Computed values

formula	space group	theory	result	lab value
Sc2Ni2In	P4/mbm	r2SCAN	plasma frequency 3.4 eV; Fermi-surface rms of the electron group velocity 0.41 ×10⁶ m/s; logarithmic average phonon frequency ω_log 16 meV; root-mean-square phonon energy ħω_2 weighted by electron–phonon coupling 19 meV; electron-phonon coupling constant λ times mean square phonon energy 98 meV²; phonon energy at which the cumulative electron-phonon coupling λ(ω) reaches half its total 15 meV	-
tetragonal Al2Pd2La	#129	r2SCAN	plasma frequency 4.3 eV; Fermi-surface rms of the electron group velocity 0.43 ×10⁶ m/s; logarithmic average phonon frequency ω_log 7.0 meV; root-mean-square phonon energy ħω_2 weighted by electron–phonon coupling 14 meV; electron-phonon coupling constant λ times mean square phonon energy 190 meV²; phonon energy at which the cumulative electron-phonon coupling λ(ω) reaches half its total 7.9 meV	-
tetragonal Zn3Pt2Pd	#123	PBEsol+SOC	plasma frequency 6.9 eV; Fermi-surface rms of the electron group velocity 1.07 ×10⁶ m/s; density of states at the Fermi level for both spins 0.22 per eV per atom; dimensionless electron–phonon coupling (EPC) strength λ 0.16; transport EPC parameter 0.16; median phonon energy weighted by α_tr²F(ω)/ω 12 meV	-
tetragonal PtMnTi2	#123	PBEsol+SOC	plasma frequency 4.2 eV; Fermi-surface rms of the electron group velocity 0.38 ×10⁶ m/s; logarithmic average phonon frequency ω_log 14 meV; root-mean-square phonon energy ħω_2 weighted by electron–phonon coupling 20 meV; electron-phonon coupling constant λ times mean square phonon energy 220 meV²; phonon energy at which the cumulative electron-phonon coupling λ(ω) reaches half its total 10 meV	-
tetragonal WTa8	#139	r2SCAN	plasma frequency 6.9 eV; Fermi-surface rms of the electron group velocity 0.55 ×10⁶ m/s; logarithmic average phonon frequency ω_log 13 meV; root-mean-square phonon energy ħω_2 weighted by electron–phonon coupling 15 meV; electron-phonon coupling constant λ times mean square phonon energy 170 meV²; phonon energy at which the cumulative electron-phonon coupling λ(ω) reaches half its total 14 meV	-
rhombohedral Ta4C3	#160	PBEsol+SOC	plasma frequency 2.0 eV; Fermi-surface rms of the electron group velocity 0.30 ×10⁶ m/s; density of states at the Fermi level for both spins 0.21 per eV per atom; dimensionless electron–phonon coupling (EPC) strength λ 0.24; transport EPC parameter 0.24; median phonon energy weighted by α_tr²F(ω)/ω 19 meV	-
CuAu-type IrNb	-	PBEsol+SOC	plasma frequency along the a axis 7.7 eV; Drude plasma energy ħω_p in the c direction 7.5 eV	-
orthorhombic In3SbTe2	#71	r2SCAN	plasma frequency along the a axis 5.7 eV; ωp (E ∥ b) 6.1 eV; Drude plasma energy ħω_p in the c direction 5.3 eV	-
orthorhombic MoP2	#36	r2SCAN	plasma frequency 2.1 eV; Fermi-surface rms of the electron group velocity 0.38 ×10⁶ m/s; density of states at the Fermi level for both spins 0.17 per eV per atom; dimensionless electron–phonon coupling (EPC) strength λ 0.18; transport EPC parameter 0.17; median phonon energy weighted by α_tr²F(ω)/ω 33 meV	-
monoclinic Sn2Cu2Sr	#12	PBEsol+SOC	plasma frequency 4.9 eV; Fermi-surface rms of the electron group velocity 0.72 ×10⁶ m/s; density of states at the Fermi level for both spins 0.38 per eV per atom; dimensionless electron–phonon coupling (EPC) strength λ 0.36; transport EPC parameter 0.36; median phonon energy weighted by α_tr²F(ω)/ω 11 meV	-
orthorhombic AlGaCo	#62	r2SCAN	plasma frequency 3.6 eV; Fermi-surface rms of the electron group velocity 0.41 ×10⁶ m/s; logarithmic average phonon frequency ω_log 23 meV; root-mean-square phonon energy ħω_2 weighted by electron–phonon coupling 26 meV; electron-phonon coupling constant λ times mean square phonon energy 150 meV²; phonon energy at which the cumulative electron-phonon coupling λ(ω) reaches half its total 25 meV	-
Ca2Pd2Ag	Immm	r2SCAN	plasma frequency 4.8 eV; Fermi-surface rms of the electron group velocity 0.80 ×10⁶ m/s; density of states at the Fermi level for both spins 0.30 per eV per atom; dimensionless electron–phonon coupling (EPC) strength λ 0.15; transport EPC parameter 0.14; median phonon energy weighted by α_tr²F(ω)/ω 9.7 meV	-
rhombohedral Ni12YB6	#166	r2SCAN	plasma frequency 3.3 eV; Fermi-surface rms of the electron group velocity 0.30 ×10⁶ m/s; density of states at the Fermi level for both spins 0.45 per eV per atom; dimensionless electron–phonon coupling (EPC) strength λ 0.26; transport EPC parameter 0.26; median phonon energy weighted by α_tr²F(ω)/ω 24 meV	-
orthorhombic Al3FeSi2	#60	r2SCAN	plasma frequency 2.7 eV; Fermi-surface rms of the electron group velocity 0.37 ×10⁶ m/s; density of states at the Fermi level for both spins 0.30 per eV per atom; dimensionless electron–phonon coupling (EPC) strength λ 0.51; transport EPC parameter 0.52; median phonon energy weighted by α_tr²F(ω)/ω 26 meV	-
WC-type VN	-	r2SCAN	plasma frequency 1.6 eV; Fermi-surface rms of the electron group velocity 0.30 ×10⁶ m/s; logarithmic average phonon frequency ω_log 38 meV; root-mean-square phonon energy ħω_2 weighted by electron–phonon coupling 54 meV; electron-phonon coupling constant λ times mean square phonon energy 160 meV²; phonon energy at which the cumulative electron-phonon coupling λ(ω) reaches half its total 48 meV	VN (Fm-3m): plasma energy 8.04 eV (film, 295 K, Drude-Lorentz fit to published optical spectra)
tetragonal Sc4SbTe3	#139	PBEsol+SOC	plasma frequency along the a axis 4.7 eV; Drude plasma energy ħω_p in the c direction 3.3 eV	-
tetragonal ZnAu4AgMg2	#123	PBEsol+SOC	plasma frequency 7.8 eV; Fermi-surface rms of the electron group velocity 1.16 ×10⁶ m/s; density of states at the Fermi level for both spins 0.28 per eV per atom; dimensionless electron–phonon coupling (EPC) strength λ 0.36; transport EPC parameter 0.38; median phonon energy weighted by α_tr²F(ω)/ω 7.5 meV	-
Fe6AlGe	P4/mmm	PBEsol	ωp for majority-spin electrons 1.6 eV; N(EF) for majority spin 0.07 per eV per atom; majority-spin electron–phonon coupling constant λ 0.056; majority-spin transport electron-phonon coupling constant 0.06; Drude plasma energy ħω_p in the minority-spin channel 2.7 eV; N(EF) for minority spin 0.39 per eV per atom	-
hexagonal In4Pt4Dy	#194	r2SCAN	plasma frequency 5.1 eV; Fermi-surface rms of the electron group velocity 0.74 ×10⁶ m/s; logarithmic average phonon frequency ω_log 11 meV; root-mean-square phonon energy ħω_2 weighted by electron–phonon coupling 12 meV; electron-phonon coupling constant λ times mean square phonon energy 50 meV²; phonon energy at which the cumulative electron-phonon coupling λ(ω) reaches half its total 10 meV	-
BaCaAg4	P6/mmm	r2SCAN	plasma frequency 4.3 eV; Fermi-surface rms of the electron group velocity 0.77 ×10⁶ m/s; logarithmic average phonon frequency ω_log 7.1 meV; root-mean-square phonon energy ħω_2 weighted by electron–phonon coupling 9.7 meV; electron-phonon coupling constant λ times mean square phonon energy 21 meV²; phonon energy at which the cumulative electron-phonon coupling λ(ω) reaches half its total 6.7 meV	-
orthorhombic AuMg2Ca	#63	PBEsol+SOC	plasma frequency 4.1 eV; Fermi-surface rms of the electron group velocity 0.57 ×10⁶ m/s; density of states at the Fermi level for both spins 0.48 per eV per atom; dimensionless electron–phonon coupling (EPC) strength λ 0.23; transport EPC parameter 0.23; median phonon energy weighted by α_tr²F(ω)/ω 16 meV	-
tetragonal HfGeSe	#129	PBEsol+SOC	plasma frequency 2.5 eV; Fermi-surface rms of the electron group velocity 0.57 ×10⁶ m/s; logarithmic average phonon frequency ω_log 18 meV; root-mean-square phonon energy ħω_2 weighted by electron–phonon coupling 20 meV; electron-phonon coupling constant λ times mean square phonon energy 57 meV²; phonon energy at which the cumulative electron-phonon coupling λ(ω) reaches half its total 20 meV	-
La3Pd4Ge4	Immm	r2SCAN	plasma frequency 3.4 eV; Fermi-surface rms of the electron group velocity 0.37 ×10⁶ m/s; logarithmic average phonon frequency ω_log 9.6 meV; root-mean-square phonon energy ħω_2 weighted by electron–phonon coupling 12 meV; electron-phonon coupling constant λ times mean square phonon energy 120 meV²; phonon energy at which the cumulative electron-phonon coupling λ(ω) reaches half its total 9.5 meV	-
hexagonal Zr5Ge3N	#193	r2SCAN	plasma frequency along the a axis 2.2 eV; Drude plasma energy ħω_p in the c direction 3.4 eV	-